Calculated properties

GGA-PBE gives Ba2AlTaO6 [P4/mmm] a V/N of 13.3 A^3/atom.
r2SCAN meta-GGA predicts that Hg3Sb2 [Pn-3m] (remark: doubtful) has an average DOS within approximately ±0.2 eV of the Fermi level of 0.412 states/eV per atom.
PBE+D3(BJ) gives BiSbSTe2 [R3m] an enthalpy of formation of -0.24 eV per atom.
GGA-PBEsol gives TiTaNb2N4 [P4/mmm] (at 4.5 GPa) a unit-cell parameter a of 3.060 Å, a c lattice constant of 8.612 Å, a volumetric mass density of 9.694 g/cm³, an average distance from each atom to its closest neighbor of 2.124 Å, a shortest N–neighbor distance in the first coordination shell of 2.104 Å and a longest N–X distance (X = first-shell neighbor) of 2.202 Å.
r2SCAN meta-GGA gives Ti3AlGe [Pm-3m] a V/N of 20.2 A^3/atom.
r2SCAN+rVV10 predicts that VMoSSe3 [P3m1] (on the lattice of TaMoSSe3) has a magnetic moment of 0.16 Bohr magnetons per atom.
GW (G0W0@PBE) gives SiO2 [Ibam] (at 8 GPa) a calculated band gap of 7.70 eV. When SiO2 (phase not stated) at ambient pressure is measured, the band gap is 9.0 eV (indirect).
GGA-PBE gives TiO2 [P4_2/nmc] (on the lattice of ZrO2) a CBM effective mass of 0.73 mₑ. Measurements on unstrained TiO2 (anatase, I41/amd) find an electron mass of 1 m_e (smallest effective mass, slightly oxygen-deficient).
HSE06@PBE predicts that TlTaS3 [Pnma] has a calculated band gap of 1.26 eV. As measured, it has a band gap of 0.78 eV (chain structure of edge-sharing double octahedra, powder, optical measurement).
GW (G0W0@PBE) gives wurtzite GaAs a calculated minimum direct energy gap of 0.963 eV. Experiment gives GaAs (cubic, F-43m) a band gap of 1.42 eV (direct).
GGA-PBEsol gives Mn2SeTe [C222] (+2% uniaxial strain along [001]) a V/N of 25.7 A^3/atom.
MACE-MPA-0 (machine-learned potential) gives hexagonal Y2O3 [P-3m1] an enthalpy of formation of -3.64 eV per atom. In experiments on Y2O3 (C-type, Ia-3), the formation enthalpy is -1905 kJ/mol.
GGA-PBEsol predicts that an atomically thin sheet of NbSSe (+1% biaxial strain in its plane) (remark: doubtful) has a work function φ of 5.72 eV.
GGA-PBEsol gives FeZn13 [C2/m] (+1.6% biaxial strain in the (001) plane) a longest Zn–X distance (X = first-shell neighbor) of 3.073 Å and a perpendicular strain ε⊥ along the (001) normal of -1.237 %.
r2SCAN+D3(BJ)-ATM predicts that ordered Mg0.25Zn0.75O [P3m1] (+2.4% biaxial strain in the (0001) plane) has an εs of 8.5.
GGA-PBE gives Ti3ReS8 [P-6m2] (at 0.5 GPa) (remark: doubtful) an average DOS within approximately ±0.4 eV of the Fermi level of 0.415 states/eV per atom.